Computed values

DFT (PBE) run on BeF2 (I-4m2) finished: density = 1.37 g/cm³, energy above competing phases = 12 meV/atom, cohesive energy = 5.26 eV/atom; vs experiment: BeF2 (amorphous): density 1.986 g/cm³ (298 K); BeF2 (β-cristobalite, Fd-3m): cohesive energy 359.4 kcal/mol, or 5.195 eV per atom
a learned potential, harmonic, on a structure that the potential relaxed and DFT didn't run on MoSi2O9As (Ccc2) finished: lowest optical phonon at Γ (negative if imaginary) by a learned potential = 40 cm⁻¹, highest phonon at Γ without the LO shift by a learned potential = 1182 cm⁻¹, lowest phonon among the waves that double the cell (negative if imaginary) by a learned potential = 53 cm⁻¹, most imaginary phonon (negative, or 0 if there is none) by a learned potential = 0 cm⁻¹, top of the phonon spectrum by a learned potential = 1203 cm⁻¹, mean phonon frequency by a learned potential = 496 cm⁻¹
DFT (PBE) run on Ta2Hf3Ni2O13 (C2/m) finished: net magnetic moment = 0.00 μB/atom
DFT (PBE) run on NiRb2S2 (Immm) finished: formation energy = -0.81 eV/atom
r²SCAN+rVV10 run on AuPdRbS2 (C2/m) finished: density = 6.12 g/cm³, energy above competing phases = -9 meV/atom, cohesive energy = 3.76 eV/atom
hybrid DFT (HSE06) run on ScFeO3 (R3m) finished: formation energy = -2.71 eV/atom
PBEsol, harmonic run on ReHfNaH6 (F-43m) finished: lowest optical phonon at Γ (negative if imaginary) by PBEsol = 131 cm⁻¹, highest phonon at Γ without the LO shift by PBEsol = 1911 cm⁻¹, lowest phonon among the waves that double the cell (negative if imaginary) by PBEsol = 87 cm⁻¹, most imaginary phonon (negative, or 0 if there is none) by PBEsol = 0 cm⁻¹, top of the phonon spectrum by PBEsol = 1912 cm⁻¹, mean phonon frequency by PBEsol = 749 cm⁻¹
DFT (PBE) run on calcite-type titanium borate (R-3c) finished: net magnetic moment = 0.20 μB/atom
r²SCAN+rVV10 run on PbTa2S2 (P-6m2) finished: volume = 21.1 Å³/atom
hybrid DFT (HSE06) run on CoV2O6 (cobalt metavanadate) (C2) finished: theoretical least direct gap = 3.06 eV
derived from a Pourbaix diagram (r²SCAN+rVV10, with tabulated energies of ions and oxides) run on HfMnO4 (P2/c) finished: largest driving force per Mn atom to decompose in water at pH 0 from 1.23 to 1.8 V = 1.01 eV
DFT (r2SCAN) run on AuMg3 (P213) finished: density = 6.00 g/cm³, energy above competing phases = 96 meV/atom, cohesive energy = 2.48 eV/atom, states at Fermi level = 0.25 per eV per atom
G0W0 with the Bethe-Salpeter equation (from r²SCAN) run on KRbSe (F-43m) finished: energy of the lowest direct exciton by G0W0 and the Bethe-Salpeter equation = 3.51 eV, theoretical binding energy of the exciton that the optical gap counts = 0.57 eV
r²SCAN+rVV10 run on Be2MgN2 (I4/mmm) finished: density = 2.20 g/cm³, energy above competing phases = 442 meV/atom, cohesive energy = 4.65 eV/atom
DFT (r2SCAN) run on RbReO4 (rubidium perrhenate) (I-42m) finished: net magnetic moment = 0.00 μB/atom
hybrid DFT (HSE06) run on AgCs3TeSe (R3c) finished: theoretical least direct gap = 2.69 eV
diffusion Monte Carlo on cohesion (with LDA's fixed nodes, against r²SCAN+rVV10) run on ClF (P21/c) finished: correction by diffusion Monte Carlo to the cohesive energy = -0.31 eV per atom
DD-r²SCANH with spin-orbit coupling run on RbBiF6 (R-3) finished: theoretical band gap = 8.56 eV
DFT (r2SCAN) run on AgNaCs2Cl6 (Fm-3m) finished: volume = 29.0 Å³/atom
DFT (r2SCAN) run on Cu2MgO4 (C2/m) finished: formation energy = -1.24 eV/atom
r²SCANh run on CdAs2O6 (cadmium metaarsenate) (P-31m) finished: theoretical band gap = 4.10 eV
DFT (r2SCAN) run on InTl2Pt4Rb3 (Cmmm) finished: density = 8.85 g/cm³, cohesive energy = 3.39 eV/atom, states at Fermi level = 0.29 per eV per atom
r²SCAN+rVV10 run on AgK2BS3 (C2/c) finished: volume = 25.8 Å³/atom
DFT (r2SCAN) run on AgCsTe (P63/mmc) finished: net magnetic moment = 0.00 μB/atom